First-principles data

Formula, Symmetry, Case, expt., Functional, Remark, Result
cubic lead hafnate, "Pm-3m, no. 221", -, "PbHfO3 (perovskite, Pbam): band gap = 3.4 eV (optical measurement)", r²SCANh, -, calculated VBM–CBM gap 3.57 eV
FeCoNi2, "Pmm2, no. 25", "+2.4% equibiaxial strain in (010), other strain components zero", -, MEAM (force field), -, E_strained − E_unstrained 16.77 meV atom⁻¹; mean in-plane stress (negative in compression) 9.379 GPa
CaZrC4, "P-1, no. 2", (001) plane strained biaxially by +3.6%, -, DFT (LDA), -, total density of states (TDOS) at EF 0.271 states/eV per atom
Sc2AlN3, "P-3m1, no. 164", uniaxial [0001] strain of +0.8%, -, CHGNet 0.3.0+D3(BJ) (machine-learned potential), without LO-TO splitting, highest phonon wavenumber at q = 0 (without LO–TO splitting) 671 1/cm
GaAlO3, R3c, -, "GaAlO3 (alloy, R-3c): band gap = 6.45 eV (film, XPS energy-loss onset)", GW (G0W0@PBE), -, calculated Eg (direct) 5.816 eV
KInClBr, "P4mm, no. 99", "+2% equibiaxial strain in (100), other strain components zero", -, DFT-PBE, -, E_strained − E_unstrained 4.112 meV atom⁻¹; mean in-plane stress (negative in compression) 1.036 GPa
RuSbBr6, "P-31m, no. 162", -, -, DFT (LDA), doubtful: the smearing may have much effect on the result, net magnetization 0.05 μB per atom
rhombohedral molybdenum disulfide, -, P = 1.5 GPa, -, PBE+D3(BJ), -, calculated VBM–CBM gap 0.66 eV
Cs2LiGaH4F2, "C2/m, no. 12", "uniaxially strained by +2% along [001], zero transverse strain", -, HSE06@PBE, -, calculated Eg (direct) 3.577 eV
Hf2Zr2CN2, R3m, +1.5% biaxial strain in the (0001) plane, -, SevenNet-l3i5 (machine-learned potential), -, E_strained − E_unstrained 7.510 meV atom⁻¹; mean in-plane stress (negative in compression) 5.594 GPa
gallium selenide, -, "two-dimensional structure, with the lattice vectors of GaS", -, DFT-PBEsol, -, average electron effective mass 0.65 m₀
hexagonal diamond silicon, -, -, "Si (phase not stated): smallest direct gap = 3.4 eV (4.2 K, at Γ point)", DFT-PBEsol, -, calculated Eg (direct) 0.905 eV
TiSi5N8, I-4, at 9 GPa, -, DFT (LDA), -, a 6.461 Å; lattice constant c 6.393 Å; ρ 3.737 g/cm³; nearest-neighbor distance averaged over all atoms 1.724 Å; minimum first-shell coordination distance d_min of Si 1.699 Å; maximum distance from Si to its first-shell neighbors 1.745 Å
ordered In0.5Ga0.5Sb, "R-3m, no. 166", -, -, PET-OMAD-S (machine-learned potential), -, elastic stiffness constant C44 32.75 GPa; VRH Poisson's ratio 0.364; longitudinal wave speed cL in a polycrystal 3.294 km/s; vt (polycrystal) 1.523 km/s; ΘD (elastic) 174.2 K
indium monosulfide, -, "two-dimensional structure, uniaxial ε = -1.2% along the shortest lattice translation", -, AM05, -, electron affinity 4.37 eV
ordered Zr0.5Ti0.5O2, "Pmn21, no. 31", (010) plane strained biaxially by -0.8%, -, rigid-ion Morse (force field), -, mean atomic volume 19.1 Å^3/atom
Li3NbS4, "P-43m, no. 215", -, -, DFT-PBEsol, -, mean atomic volume 27.2 Å^3/atom
GeSi8C, Imm2, +3.38% shear strain between [010] and [100], -, DFT-PBE, -, nearest-neighbor distance averaged over all atoms 2.265 Å; minimum first-shell coordination distance d_min of C 2.102 Å; maximum distance from C to its first-shell neighbors 2.105 Å
Hg3SeTe2, "P3m1, no. 156", with the lattice vectors of Cd3SeTe2, -, PET-OMAD-S (machine-learned potential), -, min. optical phonon freq. at Γ (imag. as negative) 12.95 1/cm
MgZnTe2, P3m1, +1.5% biaxial strain in the (11-20) plane, -, LAK, -, mean atomic volume 33.1 Å^3/atom
antimony telluride, -, "two-dimensional structure, uniaxial ε = +0.8% along the shortest lattice translation", -, DFT (LDA), -, "E_strained − E_unstrained 0.390 meV atom⁻¹; σ2D (uniaxial, tensile positive) 0.497 N/m"
Nb3WO8, "C2/m, no. 12", (001) plane strained biaxially by -0.75%, -, PET-OMat-S (machine-learned potential), -, mean atomic volume 12.3 Å^3/atom
24R-silicon carbide, -, -, "volume = 10.37 Å³/atom (24-layer polytype, diffraction)", SevenNet-l3i5 (machine-learned potential), -, mean atomic volume 10.5 Å^3/atom
InGaAlAs3, "P3m1, no. 156", with the lattice vectors of InGaAlP3, -, HSE06@PBE, -, calculated Eg (direct) 1.317 eV
FeIr6Pd, "P4/mmm, no. 123", -, -, MACE-MPA-0 (machine-learned potential), -, ΔEf 0.05 eV/atom
TlInNP, "R3m, no. 160", -, -, PET-MAD-S 1.6 (machine-learned potential), -, elastic stiffness constant C44 25.53 GPa; VRH Poisson's ratio 0.331; longitudinal wave speed cL in a polycrystal 4.139 km/s; vt (polycrystal) 2.082 km/s; ΘD (elastic) 251.4 K
Si3CGe2, "P3m1, no. 156", (0001) plane strained biaxially by +3%, -, GFN1-xTB (tight binding), -, mean atomic volume 19.7 Å^3/atom
TiTa2NbO8, "Immm, no. 71", P = 2 GPa, -, DFT-PBEsol, -, mean atomic volume 11.3 Å^3/atom
beta1-NiZn, P4/mmm, +3% uniaxial strain along [100], unstrained NiZn (P4/mmm): volume = 12.19 Å³/atom (diffraction), PET-OMat-S (machine-learned potential), -, mean atomic volume 12.1 Å^3/atom
ZrTi2N3, C2/m, +1.2% biaxial strain in the (010) plane, -, DFT-r2SCAN, -, mean atomic volume 10.6 Å^3/atom
CoNiSi2, "Pmn21, no. 31", "+2% equibiaxial strain in (100), other strain components zero", -, PET-OMat-S (machine-learned potential), -, E_strained − E_unstrained 11.81 meV atom⁻¹; mean in-plane stress (negative in compression) 7.665 GPa
CSi3O8, "C2/m, no. 12", -, -, DFT-r2SCAN, -, ΔEf -1.95 eV/atom